{"compound": "Li3PS2Se2", "space_group": "Fmm2", "system": "-1.5% [001] uniaxial strain", "method": "PBE", "calculated E_g^dir [eV]": 1.730}
{"compound": "silver plumbite (Ag2PbO2)", "space_group": "C2/c", "system": "under biaxial strain of -4.5% in the (001) plane", "method": "GLLB-SC", "calculated E_g^dir [eV]": 2.989}
{"compound": "GaBP2", "space_group": "R3m", "system": "under biaxial strain of +1% in the (0001) plane", "method": "r²SCAN", "calculated E_g^dir [eV]": 1.349}
{"compound": "SrPbO3", "space_group": "Cmcm", "method": "PBE0@PBE", "calculated E_g^dir [eV]": 2.683, "measured": "SrPbO3 (Pnma): band gap = 1.76 eV (optical)"}
{"compound": "Zn2Hg2Se3Te", "space_group": "Pm", "system": "at 6 GPa", "method": "HSE06", "calculated E_g^dir [eV]": 0.839}
{"compound": "InSe", "system": "sheet", "method": "PBEsol", "calculated E_g^dir [eV]": 1.472}
{"compound": "Pb4SnS2Te3", "space_group": "C2/m", "method": "HSE06", "calculated E_g^dir [eV]": 0.409}
{"compound": "SnBiInTe4", "system": "ultrathin sheet, under an in-plane biaxial strain of -0.75%", "method": "HSE06@PBE", "calculated E_g^dir [eV]": 1.008}
{"compound": "ZnTe", "space_group": "F-43m", "system": "at 2 GPa", "method": "HSE06@PBE", "calculated E_g^dir [eV]": 2.128, "measured": "ZnTe (F-43m) at ambient pressure: band gap = 2.26 eV (298 K)"}
{"compound": "NaLiS2", "space_group": "P63/mmc", "method": "PBEsol", "calculated E_g^dir [eV]": 1.335}
{"compound": "ordered In1.5Ga0.5O3", "space_group": "R3", "system": "-3% equibiaxial strain in (0001), other strain components zero", "method": "HSE06@PBE", "calculated E_g^dir [eV]": 3.417}
{"compound": "β-K2CO3", "space_group": "C2/c", "system": "+1.5% uniaxial strain along [010]", "method": "HSE06@PBE", "calculated E_g^dir [eV]": 5.885}
{"compound": "ZnGe2HfO5", "space_group": "P3m1", "method": "PBE", "calculated E_g^dir [eV]": 0.360}
{"compound": "ordered GeS0.25Se0.75", "space_group": "Pm", "system": "-2.25% [010] uniaxial strain", "method": "HSE06@PBE", "remark": "doubtful: the step to a band edge, which was taken from another method's bands, may not hold here", "calculated E_g^dir [eV]": 1.411}
{"compound": "Mo2Se3Te", "space_group": "P3m1", "method": "HSE06@PBE", "calculated E_g^dir [eV]": 1.438, "measured": "Mo2Se3Te (alloy, P63/mmc): optical gap = 1.42 eV (1 layer, photoluminescence peak)"}
{"compound": "B1 indium(III) nitride", "system": "at 10 GPa", "method": "PBE", "calculated E_g^dir [eV]": 1.132, "measured": "InN (P63mc) at ambient pressure: band gap = 0.67 eV"}
{"compound": "TiO2", "space_group": "Fd-3m", "system": "+1.5% biaxial strain in the (001) plane", "method": "rSCAN", "calculated E_g^dir [eV]": 3.908, "measured": "unstrained TiO2 (anatase, I41/amd): smallest direct gap = 3.5 eV"}
{"compound": "rock-salt cesium hydride", "method": "PBEsol", "calculated E_g^dir [eV]": 2.048, "measured": "band gap = 4.4 eV (at zero pressure)"}
{"compound": "InBNP", "space_group": "P-6m2", "system": "at 1 GPa", "method": "HSE06@PBE", "calculated E_g^dir [eV]": 1.315}
{"compound": "InAlO3", "space_group": "R32", "method": "PBE", "calculated E_g^dir [eV]": 2.610}
{"compound": "Ge2CO2", "system": "ultrathin sheet, under an in-plane biaxial strain of +3%", "method": "PBE0@PBE", "calculated E_g^dir [eV]": 3.741}
{"compound": "Al3P2As", "space_group": "I-4m2", "method": "GW (G₀W₀@PBE)", "calculated E_g^dir [eV]": 2.590}
{"compound": "C2SiN4", "space_group": "Cc", "method": "HSE06@PBE", "calculated E_g^dir [eV]": 3.141}
{"compound": "ordered GaP0.5As0.5", "space_group": "Pm", "method": "HSE06@PBE", "calculated E_g^dir [eV]": 2.024, "measured": "GaP0.5As0.5 (alloy, F-43m): smallest direct gap = 2.04 eV (polycrystal, 1e+17 carriers per cm³, 300 K, electroreflectance)"}